DFT results

According to r2SCAN+U, Mo₂O₅ (Pmmn, No. 59) has a maximum altermagnetic splitting ΔE_max of 0.02 eV, an average altermagnetic (AM) splitting of opposite-spin bands of 0.003 eV and an energy of the lowest non-altermagnetic order relative to the lowest altermagnetic order of 0.2 meV per magnetic atom.
According to r2SCAN meta-GGA, LaNiMn₂N₃ (Cmcm, No. 63) has a mass density of 7.01 g/cm3, an energy above the lowest-energy combination of other phases of 35 meV/atom, an atomization energy per atom of 4.99 eV/atom and a DOS(EF) of 0.22 per eV per atom.
According to HSE06 hybrid DFT, ZnGa2SiAs4 (I-42m) has a theoretical band gap Eg of 1.68 eV.
At the r2SCAN+rVV10 level, Zr2OSe3 (Pnma) shows an atomic volume of 20.5 A^3/atom.
At the r2SCAN meta-GGA level, ramsdellite-type TiO₂ shows a modulus of elasticity in shear of 60 GPa and a Young's modulus E of 147 GPa. As measured, TiO2 (rutile, P42/mnm) has a shear modulus of 113.1 GPa and a Young's modulus of 277 GPa.
At the r2SCAN+U level, K₂Mn₇Fe₄O₂₀(OH)₂ (C2/m, No. 12) shows an atomic volume of 10.2 A^3/atom.
According to r2SCAN meta-GGA, BaAu₂(AsO₄)₂ (P1̄, No. 2) has a modulus of elasticity in shear of 19 GPa and a Young's modulus E of 50 GPa.
At the GGA-PBEsol level, Ti2Mn3Ga (P63/mmc) shows an atomic volume of 12.7 A^3/atom.
According to r2SCAN meta-GGA, Y₆Fe₃Ni (P6̄m2, No. 187) has an atomic volume of 25.5 A^3/atom.
At the r2SCAN+U level, alpha-Co₂P₂O₇ (P2₁/c, No. 14) shows a bulk modulus of 131 GPa.
According to HSE06 hybrid DFT, CdZnSi2As4 (I-4) has a net magnetic moment μ of 0.00 μB/atom.
According to r2SCAN+U, Au₅VO₄ (P2/c, No. 13) (treated as non-magnetic) has an atomic volume of 16.1 A^3/atom.
According to r2SCAN meta-GGA, CaCO₃ (C2/c, No. 15) has a mass density of 3.00 g/cm3, an energy above the lowest-energy combination of other phases of 247 meV/atom and an atomization energy per atom of 5.83 eV/atom. In the lab, CaCO3 (R-3c) shows a cohesive energy of 2849.3 kJ/mol (298 K, enthalpy of atomisation at 298.15 K). In the lab, CaCO3 (calcite, R-3c) shows a density of 2.71 g/cm³ (298 K).
At the r2SCAN meta-GGA level, CaSeO₄ (Cmce, No. 64) shows an atomic volume of 13.8 A^3/atom.
At the HSE06 hybrid DFT level, SrTe (I4̄3m, No. 217) shows a theoretical direct gap Eg^dir of 1.54 eV. When SrTe (Fm-3m) is measured, the smallest direct gap is 3.6 eV (optical spectroscopy).
According to r2SCAN+rVV10, Ag₂NbO₃ (Pma2, No. 28) has a ΔHf of -1.71 eV/atom.